Relaxed structures from a DFT study of Ir on C's site in Si2CN4 (Aea2)

They can include metastable forms and reference structures, such as a clean host or a free molecule. Learned potentials proposed many of the starting structures, and made any amorphous part.

A periodic cell (C11IrN48Si24, charge -1), relaxed in r2SCAN with forces of up to 0.28 eV/Å left:
84
Lattice="10.9346 0 0 5.4673 -6.963 -7.2743 5.4673 6.963 -7.2743" pbc="T T T"
C 16.431 -0.021 -14.33
Ir 10.222 0.05 -13.583
C 19.577 0.002 -12.268
N 19.222 -1.216 -11.955
N 13.483 1.228 -11.953
N 13.865 -1.151 -11.86
C 13.669 0.036 -11.934
N 19.076 1.113 -11.836
Si 13.154 -4.165 -9.715
Si 7.673 -4.118 -9.697
Si 10.429 -2.821 -9.737
Si 15.848 -2.815 -9.726
Si 11.444 2.838 -9.739
Si 16.983 2.756 -9.722
Si 14.218 4.109 -9.706
Si 8.718 4.164 -9.711
N 10.828 -1.193 -9.512
N 16.069 -1.17 -9.48
C 10.94 0.007 -9.542
C 16.421 -0.022 -9.46
N 11.072 1.206 -9.501
N 16.747 1.13 -9.356
N 11.644 -3.79 -8.962
N 8.923 -3.175 -8.961
N 12.954 3.183 -8.973
N 15.702 3.642 -8.971
N 10.234 3.793 -8.962
N 17.107 -3.693 -8.941
N 14.372 -3.224 -8.944
N 7.52 3.197 -8.946
Si 11.52 -4.172 -7.284
Si 8.815 -2.8 -7.29
Si 14.164 -2.794 -7.288
Si 7.691 2.809 -7.284
Si 13.088 2.786 -7.301
Si 15.858 3.944 -7.283
Si 10.39 4.141 -7.284
Si 5.979 -3.884 -7.246
N 13.509 -1.252 -7.133
C 13.464 -0.052 -7.142
C 8.362 0.03 -7.071
N 13.388 1.145 -7.101
N 11.115 -5.791 -7.049
N 8.568 -1.156 -7.04
N 8.191 1.22 -7.034
N 5.394 5.529 -6.979
N 10.799 5.749 -7.016
N 5.243 -5.285 -6.627
N 15.732 -2.809 -6.55
N 13.038 -3.851 -6.537
N 7.527 -3.666 -6.538
N 10.299 -3.216 -6.527
N 6.154 2.994 -6.532
N 11.586 3.149 -6.535
N 14.35 3.632 -6.531
N 8.865 3.827 -6.535
Si 13.213 -4.273 -4.858
Si 7.663 -4.095 -4.876
Si 11.464 2.797 -4.851
Si 8.732 4.178 -4.861
Si 14.183 4.157 -4.883
Si 10.461 -2.871 -4.848
Si 4.908 -2.724 -4.828
Si 6.014 2.809 -4.834
N 10.863 -1.242 -4.581
C 10.97 -0.039 -4.61
N 11.078 1.164 -4.582
C 5.471 0.031 -4.429
N 5.711 1.207 -4.417
N 5.244 -1.147 -4.35
N 11.66 -3.871 -4.121
N 6.155 -3.711 -4.126
N 3.407 -3.154 -4.112
N 8.918 -3.183 -4.113
N 7.522 3.217 -4.104
N 12.978 3.151 -4.103
N 4.776 3.76 -4.124
N 10.24 3.771 -4.119
N 8.46 -1.214 -2.151
C 2.697 0.016 -2.157
C 8.251 -0.027 -2.216
N 8.045 1.16 -2.24
N 2.879 -1.175 -2.133
N 2.517 1.209 -2.119

A periodic cell (C11IrN48Si24, charge -1, atomic moments summing to 1.6 μB), relaxed in r2SCAN with forces of up to 0.31 eV/Å left:
84
Lattice="10.9346 0 0 5.4673 -6.963 -7.2743 5.4673 6.963 -7.2743" pbc="T T T"
C 16.472 -0.028 -14.325
Ir 20.878 0.19 -13.646
C 19.515 -0.16 -12.204
N 19.363 1.135 -12.197
C 13.704 0.04 -11.892
N 13.488 1.225 -11.892
N 13.949 -1.143 -11.824
N 19.041 -1.239 -11.711
N 17.14 2.98 -11.4
Si 13.12 -4.167 -9.731
Si 15.877 -2.911 -9.694
Si 10.401 -2.782 -9.707
Si 16.959 2.707 -9.701
Si 11.46 2.873 -9.727
Si 8.715 4.132 -9.704
Si 14.22 4.093 -9.735
Si 7.682 -4.171 -9.649
N 11.082 1.23 -9.564
C 10.946 0.032 -9.531
N 16.228 -1.283 -9.435
N 10.82 -1.165 -9.437
C 16.47 -0.105 -9.437
N 16.715 1.073 -9.36
N 11.613 -3.787 -8.972
N 14.357 -3.247 -8.959
N 15.692 3.628 -8.973
N 17.084 -3.857 -8.905
N 8.887 -3.13 -8.945
N 7.515 3.16 -8.944
N 12.966 3.189 -8.948
N 10.232 3.791 -8.94
N 15.992 5.818 -7.395
Si 11.493 -4.16 -7.296
Si 14.171 -2.797 -7.308
Si 8.802 -2.741 -7.27
Si 13.129 2.808 -7.273
Si 7.655 2.876 -7.254
Si 10.417 4.132 -7.263
Si 15.82 4.156 -7.324
Si 6.003 -4.04 -7.184
N 13.602 -1.214 -7.175
C 13.584 -0.011 -7.133
N 11.135 -5.794 -7.044
N 8.601 -1.078 -7.025
C 8.285 0.085 -7.006
N 13.55 1.19 -7.044
N 10.878 5.736 -7.006
N 7.986 1.25 -6.921
N 15.712 -2.955 -6.551
N 12.998 -3.795 -6.543
N 7.54 -3.605 -6.521
N 10.291 -3.204 -6.526
N 11.6 3.108 -6.518
N 6.149 3.281 -6.528
N 14.332 3.748 -6.502
N 8.889 3.837 -6.521
N 5.701 -5.446 -6.313
Si 13.224 -4.271 -4.897
Si 7.65 -4.103 -4.885
Si 5.976 2.904 -4.867
Si 10.477 -2.931 -4.836
Si 4.902 -2.726 -4.843
Si 11.467 2.724 -4.837
Si 8.752 4.176 -4.836
Si 14.13 4.151 -4.821
C 11.013 -0.122 -4.591
C 5.373 0.093 -4.599
N 11.091 1.084 -4.611
N 5.628 1.268 -4.64
N 10.943 -1.326 -4.518
N 5.102 -1.08 -4.499
N 6.188 -3.614 -4.088
N 3.416 -3.212 -4.098
N 8.939 -3.233 -4.122
N 12.979 3.073 -4.072
N 7.493 3.243 -4.112
N 10.243 3.694 -4.095
N 4.753 3.836 -4.101
N 8.37 -1.229 -2.302
C 8.181 -0.04 -2.305
N 7.971 1.149 -2.279
N 2.862 -1.206 -2.179
C 2.754 -0.007 -2.136
N 2.664 1.193 -2.036

A periodic cell (C11IrN48Si24, charge +1), relaxed in r2SCAN with forces of up to 0.22 eV/Å left:
84
Lattice="10.9346 0 0 5.4673 -6.963 -7.2743 5.4673 6.963 -7.2743" pbc="T T T"
C 16.506 -0.054 -14.345
Ir 20.946 0.288 -13.526
N 19.292 1.026 -12.179
C 13.698 0.054 -11.962
N 13.407 1.224 -12.009
N 13.986 -1.116 -11.87
C 19.09 -0.176 -11.906
N 19.028 -1.361 -11.762
N 17.149 2.961 -11.397
Si 11.479 2.867 -9.754
Si 13.163 -4.13 -9.736
Si 10.428 -2.798 -9.717
Si 15.882 -2.845 -9.744
Si 16.968 2.743 -9.685
Si 8.731 4.115 -9.709
Si 14.235 4.144 -9.727
Si 7.694 -4.206 -9.642
C 10.958 0.028 -9.569
N 11.116 1.223 -9.598
N 10.791 -1.166 -9.497
N 16.258 -1.223 -9.521
C 16.419 -0.036 -9.443
N 16.592 1.15 -9.307
N 11.651 -3.776 -8.976
N 8.918 -3.172 -8.962
N 14.388 -3.188 -8.965
N 7.543 3.126 -8.955
N 12.984 3.209 -8.973
N 15.74 3.744 -8.963
N 10.252 3.785 -8.963
N 17.114 -3.746 -8.936
Si 11.53 -4.193 -7.313
Si 8.857 -2.754 -7.291
Si 14.164 -2.758 -7.315
Si 7.694 2.837 -7.267
Si 13.099 2.769 -7.316
Si 15.819 4.032 -7.282
Si 10.43 4.121 -7.284
Si 6.039 -3.771 -7.249
N 11.181 -5.82 -7.063
N 13.478 -1.239 -7.126
C 13.523 -0.034 -7.146
N 13.546 1.166 -7.114
N 8.64 -1.104 -7.043
C 8.333 0.06 -7.014
N 10.92 5.711 -7.008
N 8.041 1.226 -6.925
N 15.871 5.715 -6.895
N 5.377 -5.222 -6.593
N 13.063 -3.858 -6.555
N 7.56 -3.588 -6.529
N 10.325 -3.241 -6.532
N 15.732 -2.796 -6.547
N 11.599 3.08 -6.535
N 6.177 3.227 -6.529
N 14.323 3.673 -6.5
N 8.897 3.838 -6.548
Si 13.21 -4.237 -4.898
Si 7.684 -4.077 -4.883
Si 10.499 -2.934 -4.85
Si 11.441 2.682 -4.859
Si 6.026 2.876 -4.854
Si 8.773 4.197 -4.871
Si 4.919 -2.677 -4.816
Si 14.145 3.973 -4.821
C 11.001 -0.142 -4.603
N 11.012 1.065 -4.626
N 5.673 1.252 -4.611
N 10.992 -1.349 -4.521
C 5.398 0.088 -4.513
N 5.106 -1.074 -4.349
N 6.193 -3.631 -4.131
N 3.444 -3.26 -4.11
N 8.966 -3.225 -4.11
N 12.973 2.98 -4.076
N 7.524 3.274 -4.116
N 10.264 3.714 -4.125
N 4.763 3.802 -4.117
C 8.247 0.008 -2.278
N 8.053 1.197 -2.271
N 2.82 -1.234 -2.204
N 8.439 -1.182 -2.234
C 2.698 -0.04 -2.116
N 2.564 1.154 -1.962

A periodic cell (C11IrN48Si24, charge +3), relaxed in r2SCAN with forces of up to 0.32 eV/Å left:
84
Lattice="10.9346 0 0 5.4673 -6.963 -7.2743 5.4673 6.963 -7.2743" pbc="T T T"
C 16.423 -0.019 -14.346
N 13.381 1.191 -12.176
C 13.656 0.028 -11.985
N 19.043 1.135 -11.88
N 13.904 -1.136 -11.788
C 19.097 -0.069 -11.84
N 19.147 -1.275 -11.741
Si 7.609 -4.185 -9.662
Si 13.136 -4.177 -9.705
Si 10.397 -2.881 -9.692
Si 15.81 -2.801 -9.696
Si 11.478 2.74 -9.712
Si 16.963 2.778 -9.718
Si 8.793 4.043 -9.712
Si 14.169 4.096 -9.716
C 10.94 -0.084 -9.472
N 11.199 1.091 -9.534
N 10.686 -1.259 -9.358
C 16.493 -0.037 -9.394
N 16.763 1.136 -9.386
N 16.235 -1.215 -9.32
N 11.613 -3.858 -8.955
N 15.668 3.641 -8.962
N 17.03 -3.794 -8.91
N 8.888 -3.334 -8.928
N 14.321 -3.173 -8.939
N 12.965 3.149 -8.941
N 7.481 3.303 -8.927
N 10.247 3.661 -8.927
N 16.286 5.788 -7.543
Si 11.457 -4.186 -7.266
Si 14.106 -2.772 -7.279
Si 8.806 -2.73 -7.299
Si 13.133 2.817 -7.263
Si 7.693 2.897 -7.257
Si 15.832 4.045 -7.32
Si 10.441 4.127 -7.274
Si 6.02 -3.797 -7.205
N 8.487 -1.085 -7.227
N 10.889 5.744 -7.155
C 8.249 0.092 -7.136
N 11.002 -5.78 -6.951
N 13.646 -1.181 -7.022
C 13.629 0.026 -7.021
N 13.607 1.23 -6.954
N 8.005 1.268 -7.015
N 5.735 -5.515 -6.61
N 12.988 -3.841 -6.533
N 7.51 -3.534 -6.493
N 10.278 -3.148 -6.526
N 15.655 -3.016 -6.5
N 11.628 3.151 -6.497
N 6.176 3.3 -6.505
N 14.346 3.84 -6.517
N 8.905 3.866 -6.517
Si 13.143 -4.219 -4.867
Si 7.652 -4.096 -4.871
Si 10.426 -2.855 -4.836
Si 4.915 -2.765 -4.788
Si 11.439 2.761 -4.839
Si 6.009 2.861 -4.841
Si 14.169 4.112 -4.808
Si 8.75 4.178 -4.832
N 5.637 1.224 -4.69
C 5.456 0.037 -4.624
C 10.892 -0.045 -4.572
N 10.985 1.158 -4.592
N 10.802 -1.244 -4.454
N 5.257 -1.147 -4.497
N 11.63 -3.86 -4.113
N 6.149 -3.756 -4.098
N 3.408 -3.218 -4.101
N 8.909 -3.245 -4.096
N 12.988 3.031 -4.068
N 7.519 3.212 -4.097
N 4.765 3.779 -4.096
N 10.26 3.787 -4.084
N 3.181 -1.16 -2.272
N 8.397 -1.23 -2.178
C 8.229 -0.036 -2.223
N 8.102 1.165 -2.197
C 2.691 -0.101 -2.147
N 2.022 0.965 -1.938
Ir 11.426 0.381 -0.681

A periodic cell (C11IrN48Si24, charge -3), relaxed in r2SCAN with forces of up to 0.17 eV/Å left:
84
Lattice="10.9346 0 0 5.4673 -6.963 -7.2743 5.4673 6.963 -7.2743" pbc="T T T"
C 16.391 0.028 -14.355
Ir 11.487 -0.151 -13.227
C 13.155 -0.059 -12.194
N 13.612 1.148 -11.888
N 13.704 -1.19 -11.808
C 19.057 0.006 -11.776
N 19.181 -1.191 -11.714
N 18.825 1.191 -11.715
Si 7.728 -4.074 -9.788
Si 11.482 2.829 -9.775
Si 8.771 4.172 -9.75
Si 13.199 -4.167 -9.723
Si 10.464 -2.822 -9.729
Si 15.924 -2.791 -9.723
Si 16.962 2.871 -9.719
Si 14.214 4.114 -9.715
C 10.931 0.015 -9.561
N 10.819 -1.182 -9.453
C 16.397 0.049 -9.472
N 11.007 1.22 -9.55
N 16.559 1.248 -9.452
N 16.237 -1.144 -9.405
N 11.695 -3.763 -8.955
N 17.152 -3.76 -8.991
N 8.958 -3.166 -8.966
N 14.421 -3.22 -8.971
N 12.996 3.12 -8.989
N 7.555 3.21 -8.987
N 10.281 3.811 -8.988
N 15.759 3.853 -8.96
Si 6.007 -4.184 -7.276
Si 11.509 -4.131 -7.285
Si 14.247 -2.867 -7.297
Si 8.765 -2.826 -7.296
Si 13.08 2.705 -7.318
Si 7.743 2.83 -7.313
Si 10.417 4.162 -7.304
N 13.144 1.027 -7.185
Si 15.854 4.038 -7.228
N 11.031 -5.735 -7.052
C 13.424 -0.138 -7.14
C 8.317 0.014 -7.115
N 8.245 1.217 -7.145
N 10.823 5.792 -7.074
N 13.634 -1.318 -7.039
N 8.4 -1.186 -7.031
N 5.324 -5.54 -6.599
N 7.56 -3.773 -6.559
N 15.801 -2.973 -6.606
N 6.223 3.058 -6.567
N 11.623 3.205 -6.556
N 14.382 3.419 -6.551
N 8.914 3.829 -6.554
N 13.05 -3.887 -6.542
N 10.309 -3.127 -6.546
N 4.771 5.391 -6.244
Si 14.472 4.352 -5.064
Si 7.717 -4.239 -4.891
Si 13.157 -4.161 -4.851
Si 4.973 -2.81 -4.904
Si 10.412 -2.76 -4.863
Si 6.098 2.788 -4.862
Si 11.558 2.925 -4.851
Si 8.728 4.253 -4.859
N 10.716 -1.107 -4.613
C 5.489 -0.015 -4.573
C 10.944 0.083 -4.624
N 5.764 1.155 -4.587
N 11.159 1.268 -4.584
N 5.206 -1.181 -4.484
N 13.084 3.274 -4.169
N 6.213 -3.714 -4.139
N 11.659 -3.689 -4.113
N 3.466 -3.211 -4.141
N 8.921 -3.187 -4.119
N 7.624 3.094 -4.127
N 4.872 3.717 -4.091
N 10.295 3.87 -4.134
N 2.913 -1.165 -2.254
C 2.777 0.039 -2.276
N 2.652 1.235 -2.263
N 8.291 -1.237 -2.175
C 8.181 -0.036 -2.175
N 8.035 1.159 -2.126

A periodic cell (C11IrN48Si24, charge -3, atomic moments summing to 1.6 μB), relaxed in r2SCAN with forces of up to 0.22 eV/Å left:
84
Lattice="10.9346 0 0 5.4673 -6.963 -7.2743 5.4673 6.963 -7.2743" pbc="T T T"
C 16.393 0.033 -14.337
Ir 11.411 -0.224 -13.375
C 13.098 0.033 -12.296
N 13.554 -1.144 -11.893
N 13.64 1.181 -11.912
C 19.068 -0.023 -11.724
N 18.848 1.173 -11.738
N 19.214 -1.213 -11.608
Si 7.728 -4.014 -9.796
Si 11.458 2.796 -9.761
Si 13.211 -4.172 -9.713
Si 10.483 -2.853 -9.736
Si 15.899 -2.72 -9.726
Si 16.953 2.92 -9.687
Si 14.182 4.102 -9.672
Si 8.774 4.218 -9.742
C 10.927 -0.009 -9.583
N 10.927 1.2 -9.553
N 10.897 -1.214 -9.521
N 16.105 -1.07 -9.367
C 16.36 0.106 -9.434
N 16.618 1.285 -9.409
N 17.181 -3.609 -8.996
N 14.422 -3.215 -8.953
N 8.975 -3.14 -8.954
N 12.975 3.063 -8.973
N 7.537 3.296 -8.968
N 10.279 3.821 -8.984
N 11.703 -3.79 -8.936
N 15.721 3.847 -8.907
Si 6.112 -4.135 -7.335
Si 11.496 -4.134 -7.264
Si 14.256 -2.918 -7.271
Si 8.807 -2.753 -7.289
Si 13.021 2.592 -7.306
Si 7.741 2.888 -7.305
Si 10.419 4.175 -7.298
N 5.866 -5.754 -7.219
N 12.922 0.893 -7.243
N 8.309 1.295 -7.18
Si 15.772 3.929 -7.163
N 8.495 -1.103 -7.07
C 13.398 -0.206 -7.115
C 8.393 0.095 -7.149
N 10.88 5.793 -7.068
N 10.982 -5.725 -7.021
N 13.83 -1.316 -6.929
N 15.775 -3.202 -6.555
N 13.032 -3.89 -6.517
N 7.576 -3.637 -6.529
N 10.33 -3.09 -6.521
N 6.219 3.031 -6.55
N 11.588 3.179 -6.544
N 14.351 3.19 -6.51
N 8.905 3.89 -6.55
N 15.539 5.266 -6.181
Si 14.434 4.279 -5.064
Si 7.736 -4.204 -4.887
Si 4.974 -2.86 -4.89
Si 8.68 4.329 -4.861
Si 13.145 -4.175 -4.82
Si 10.412 -2.731 -4.831
Si 6.106 2.763 -4.844
Si 11.509 2.957 -4.832
N 5.249 -1.216 -4.625
N 10.741 -1.08 -4.58
C 5.559 -0.054 -4.625
C 10.913 0.121 -4.576
N 5.875 1.105 -4.564
N 11.073 1.315 -4.518
N 13.048 3.293 -4.176
N 6.205 -3.759 -4.127
N 11.652 -3.674 -4.087
N 3.459 -3.208 -4.123
N 8.915 -3.15 -4.085
N 7.62 3.129 -4.107
N 4.838 3.624 -4.069
N 10.267 3.956 -4.137
N 2.987 -1.099 -2.28
C 2.795 0.099 -2.297
N 2.625 1.289 -2.289
C 8.164 -0.05 -2.151
N 8.216 -1.257 -2.119
N 8.076 1.152 -2.134

A periodic cell (C11IrN48Si24, charge -2, atomic moments summing to 0.8 μB), relaxed in r2SCAN with forces of up to 0.25 eV/Å left:
84
Lattice="10.9346 0 0 5.4673 -6.963 -7.2743 5.4673 6.963 -7.2743" pbc="T T T"
C 16.396 0.012 -14.334
Ir 11.711 -0.064 -13.469
C 13.262 -0.048 -12.245
N 13.637 1.193 -12.007
N 19.244 -1.244 -11.863
C 19.101 -0.049 -11.89
N 18.914 1.146 -11.837
N 13.805 -1.123 -11.734
Si 13.165 -4.158 -9.715
Si 7.681 -4.084 -9.727
Si 10.436 -2.846 -9.735
Si 15.857 -2.741 -9.725
Si 11.46 2.799 -9.727
Si 16.933 2.884 -9.688
Si 14.184 4.127 -9.684
Si 8.749 4.178 -9.724
N 10.842 -1.216 -9.539
C 10.942 -0.015 -9.542
N 11.02 1.187 -9.459
N 16.137 -1.106 -9.4
C 16.358 0.075 -9.447
N 16.591 1.258 -9.405
N 11.651 -3.792 -8.953
N 17.14 -3.617 -8.99
N 8.927 -3.153 -8.962
N 14.373 -3.196 -8.953
N 12.972 3.124 -8.956
N 7.513 3.258 -8.954
N 10.253 3.791 -8.963
N 15.714 3.838 -8.931
N 5.835 -5.725 -7.369
Si 6.06 -4.084 -7.325
Si 11.47 -4.143 -7.278
Si 14.215 -2.88 -7.275
Si 8.772 -2.764 -7.29
Si 13.065 2.734 -7.284
Si 7.704 2.86 -7.287
Si 10.386 4.163 -7.282
Si 15.865 4.07 -7.207
N 8.496 -1.112 -7.082
C 8.377 0.083 -7.127
N 13.249 1.068 -7.073
N 8.29 1.284 -7.121
N 10.848 5.774 -7.058
N 11.031 -5.751 -7.021
N 13.819 -1.267 -6.957
C 13.548 -0.097 -7.048
N 6.159 2.991 -6.554
N 12.996 -3.851 -6.527
N 7.523 -3.613 -6.516
N 15.724 -3.191 -6.536
N 10.284 -3.138 -6.529
N 11.574 3.169 -6.528
N 14.335 3.579 -6.527
N 8.863 3.882 -6.533
N 5.115 5.516 -6.416
Si 7.705 -4.193 -4.886
Si 4.955 -2.868 -4.868
Si 6.041 2.753 -4.853
Si 14.232 4.109 -4.898
Si 13.136 -4.182 -4.842
Si 10.397 -2.799 -4.842
Si 11.435 2.863 -4.838
Si 8.684 4.28 -4.84
N 5.308 -1.24 -4.595
N 10.749 -1.159 -4.585
C 5.511 -0.055 -4.579
C 10.9 0.039 -4.588
N 5.719 1.129 -4.498
N 11.045 1.235 -4.536
N 6.176 -3.797 -4.11
N 11.635 -3.746 -4.097
N 3.436 -3.219 -4.111
N 8.894 -3.169 -4.088
N 7.546 3.148 -4.114
N 12.974 3.189 -4.13
N 4.778 3.672 -4.102
N 10.233 3.858 -4.12
N 2.956 -1.142 -2.251
C 2.772 0.053 -2.258
C 8.172 -0.022 -2.167
N 2.618 1.246 -2.244
N 8.257 -1.225 -2.143
N 8.056 1.177 -2.142

A periodic cell (C11IrN48Si24, atomic moments summing to 0.7 μB), relaxed in r2SCAN with forces of up to 0.43 eV/Å left:
84
Lattice="10.9346 0 0 5.4673 -6.963 -7.2743 5.4673 6.963 -7.2743" pbc="T T T"
C 16.49 -0.048 -14.333
Ir 20.996 0.173 -13.532
N 19.382 1.11 -12.195
C 19.466 -0.173 -12.139
N 13.433 1.238 -11.992
N 13.948 -1.118 -11.853
C 13.688 0.059 -11.946
N 19.035 -1.282 -11.725
N 17.144 2.959 -11.401
Si 13.137 -4.148 -9.732
Si 15.863 -2.873 -9.72
Si 10.41 -2.794 -9.715
Si 16.968 2.712 -9.698
Si 11.456 2.87 -9.743
Si 8.712 4.131 -9.703
Si 14.222 4.117 -9.723
Si 7.674 -4.174 -9.644
C 10.951 0.026 -9.555
N 11.096 1.224 -9.579
N 10.812 -1.17 -9.48
N 16.204 -1.246 -9.492
C 16.44 -0.072 -9.439
N 16.675 1.104 -9.312
N 11.625 -3.79 -8.974
N 14.361 -3.215 -8.957
N 8.898 -3.15 -8.952
N 12.96 3.205 -8.962
N 15.707 3.659 -8.97
N 10.229 3.786 -8.951
N 17.086 -3.782 -8.911
N 7.521 3.147 -8.946
Si 11.507 -4.184 -7.303
Si 14.149 -2.763 -7.31
Si 8.831 -2.746 -7.281
Si 7.675 2.846 -7.262
Si 13.092 2.786 -7.296
Si 15.804 4.01 -7.298
Si 10.41 4.125 -7.273
Si 5.998 -3.859 -7.207
N 13.482 -1.226 -7.168
C 13.518 -0.023 -7.155
N 11.164 -5.815 -7.054
N 13.532 1.178 -7.095
N 15.99 5.689 -7.058
N 8.662 -1.086 -7.035
C 8.336 0.073 -7.012
N 10.892 5.718 -7.007
N 8.035 1.236 -6.924
N 13.023 -3.826 -6.553
N 7.534 -3.564 -6.519
N 10.3 -3.237 -6.524
N 15.707 -2.813 -6.549
N 11.581 3.087 -6.525
N 6.154 3.203 -6.524
N 14.31 3.697 -6.502
N 8.877 3.844 -6.533
N 5.48 -5.28 -6.439
Si 13.225 -4.263 -4.905
Si 7.661 -4.068 -4.882
Si 8.751 4.196 -4.853
Si 10.491 -2.936 -4.842
Si 4.892 -2.686 -4.821
Si 11.444 2.706 -4.844
Si 5.995 2.881 -4.845
Si 14.124 4.087 -4.819
C 11.01 -0.134 -4.595
N 11.049 1.074 -4.606
N 5.668 1.254 -4.578
N 10.978 -1.341 -4.524
C 5.389 0.089 -4.51
N 5.099 -1.075 -4.371
N 6.178 -3.619 -4.112
N 3.412 -3.218 -4.102
N 8.948 -3.217 -4.111
N 12.962 3.043 -4.071
N 7.501 3.267 -4.11
N 10.239 3.706 -4.11
N 4.748 3.811 -4.111
C 8.237 -0.014 -2.273
N 8.026 1.173 -2.286
N 2.831 -1.214 -2.166
N 8.448 -1.201 -2.216
C 2.71 -0.017 -2.119
N 2.588 1.181 -2.006

A periodic cell (C11IrN48Si24, charge +2, atomic moments summing to 0.8 μB), relaxed in r2SCAN with forces of up to 0.26 eV/Å left:
84
Lattice="10.9346 0 0 5.4673 -6.963 -7.2743 5.4673 6.963 -7.2743" pbc="T T T"
C 16.431 -0.021 -14.344
N 13.442 1.211 -12.115
C 13.678 0.038 -11.958
C 19.103 -0.066 -11.854
N 19.05 1.138 -11.887
N 19.153 -1.273 -11.759
N 13.903 -1.137 -11.785
Si 7.597 -4.18 -9.661
Si 13.138 -4.174 -9.706
Si 10.397 -2.88 -9.691
Si 15.814 -2.795 -9.698
Si 11.47 2.747 -9.718
Si 16.958 2.77 -9.717
Si 8.786 4.057 -9.715
Si 14.175 4.096 -9.712
C 10.929 -0.077 -9.481
N 11.177 1.101 -9.537
N 10.682 -1.254 -9.372
C 16.499 -0.036 -9.411
N 16.797 1.129 -9.404
N 16.227 -1.209 -9.342
N 11.614 -3.854 -8.956
N 15.66 3.617 -8.964
N 17.035 -3.77 -8.91
N 8.887 -3.333 -8.933
N 14.322 -3.174 -8.941
N 12.957 3.152 -8.947
N 7.478 3.311 -8.929
N 10.241 3.67 -8.929
N 16.252 5.766 -7.518
Si 11.459 -4.183 -7.268
Si 14.111 -2.771 -7.282
Si 8.798 -2.742 -7.3
Si 13.124 2.811 -7.269
Si 7.689 2.896 -7.262
Si 15.827 4.025 -7.326
Si 10.436 4.127 -7.274
Si 6.004 -3.807 -7.208
N 8.492 -1.091 -7.229
C 8.253 0.087 -7.143
N 10.891 5.741 -7.147
N 11.023 -5.783 -6.953
N 13.609 -1.186 -7.037
C 13.607 0.02 -7.033
N 13.598 1.224 -6.963
N 8.019 1.266 -7.024
N 5.736 -5.511 -6.626
N 12.989 -3.839 -6.535
N 7.503 -3.546 -6.495
N 10.272 -3.157 -6.525
N 15.657 -2.989 -6.503
N 11.621 3.144 -6.498
N 6.172 3.28 -6.507
N 14.34 3.824 -6.52
N 8.899 3.866 -6.518
Si 13.143 -4.215 -4.868
Si 7.656 -4.096 -4.868
Si 10.425 -2.854 -4.836
Si 4.915 -2.757 -4.795
Si 11.436 2.761 -4.836
Si 6.009 2.855 -4.841
Si 14.169 4.109 -4.814
Si 8.748 4.19 -4.831
N 5.644 1.221 -4.663
C 5.46 0.035 -4.593
C 10.907 -0.047 -4.574
N 10.993 1.156 -4.589
N 10.826 -1.248 -4.468
N 5.263 -1.149 -4.459
N 11.626 -3.864 -4.115
N 6.146 -3.76 -4.104
N 3.405 -3.212 -4.104
N 8.898 -3.209 -4.101
N 12.987 3.037 -4.072
N 7.517 3.215 -4.098
N 4.765 3.778 -4.096
N 10.258 3.786 -4.087
N 3.176 -1.15 -2.266
C 8.234 -0.035 -2.21
N 8.09 1.163 -2.206
N 8.414 -1.229 -2.145
C 2.692 -0.086 -2.142
N 2.034 0.981 -1.93
Ir 0.508 0.332 -0.65

A periodic cell (C11IrN48Si24, charge -5), relaxed in r2SCAN with forces of up to 0.11 eV/Å left:
84
Lattice="10.9346 0 0 5.4673 -6.963 -7.2743 5.4673 6.963 -7.2743" pbc="T T T"
C 16.37 0.03 -14.424
N 14.545 -0.849 -12.084
N 19.171 -1.223 -11.892
C 19.054 -0.027 -11.929
C 14.01 0.222 -11.948
N 18.89 1.173 -11.873
N 13.577 1.335 -11.69
Si 7.604 -4.133 -9.752
Si 11.449 2.825 -9.765
Si 8.707 4.138 -9.759
Si 13.132 -4.19 -9.718
Si 10.341 -2.85 -9.741
Si 15.832 -2.827 -9.743
Si 16.882 2.849 -9.724
Si 14.192 4.173 -9.704
C 10.87 -0.008 -9.556
N 11.081 1.182 -9.563
N 16.514 1.196 -9.564
C 16.353 0.001 -9.486
N 10.643 -1.188 -9.45
N 16.195 -1.188 -9.339
N 11.597 -3.751 -8.967
N 17.044 -3.804 -8.986
N 8.83 -3.184 -8.959
N 14.324 -3.181 -8.962
N 7.492 3.168 -9.034
N 12.954 3.178 -8.993
N 10.213 3.752 -9.008
N 15.694 3.826 -8.985
Si 5.936 -4.354 -7.279
Si 11.428 -4.118 -7.303
Si 8.671 -2.809 -7.294
Si 14.204 -2.846 -7.293
N 8.312 1.232 -7.258
Si 7.646 2.83 -7.329
Si 13.091 2.828 -7.306
Si 10.346 4.156 -7.334
N 10.832 5.799 -7.277
C 8.308 0.034 -7.156
Si 15.987 4.274 -7.227
C 13.537 -0.035 -7.098
N 13.276 1.142 -7.122
N 10.981 -5.733 -6.994
N 8.337 -1.169 -7.013
N 13.755 -1.22 -7.027
N 5.637 -5.898 -6.939
N 6.079 2.846 -6.683
N 10.221 -3.128 -6.554
N 15.711 -3.148 -6.572
N 11.574 3.228 -6.565
N 14.335 3.716 -6.585
N 8.857 3.843 -6.603
N 7.48 -3.757 -6.544
N 12.946 -3.794 -6.548
Ir 5.796 6.163 -6.437
N 6.754 4.858 -5.109
Si 8.42 4.429 -4.952
Si 13.111 -4.158 -4.878
Si 7.64 -4.085 -4.882
Si 10.38 -2.761 -4.876
Si 4.924 -2.731 -4.914
Si 11.362 2.943 -4.87
Si 6.16 3.208 -4.931
Si 14.207 4.125 -4.931
N 10.832 -1.141 -4.657
C 10.906 0.07 -4.683
N 11.002 1.266 -4.668
N 5.215 -1.129 -4.606
C 5.456 0.091 -4.611
N 5.682 1.26 -4.559
N 3.401 -3.184 -4.158
N 12.914 3.206 -4.152
N 11.586 -3.757 -4.143
N 6.137 -3.706 -4.131
N 8.855 -3.056 -4.136
N 7.695 2.923 -4.097
N 4.65 3.631 -4.06
N 10.176 3.892 -4.138
C 2.729 0.004 -2.28
N 2.582 1.198 -2.298
N 2.915 -1.188 -2.243
N 8.276 -1.182 -2.175
C 8.122 0.006 -2.043
N 7.923 1.181 -1.856
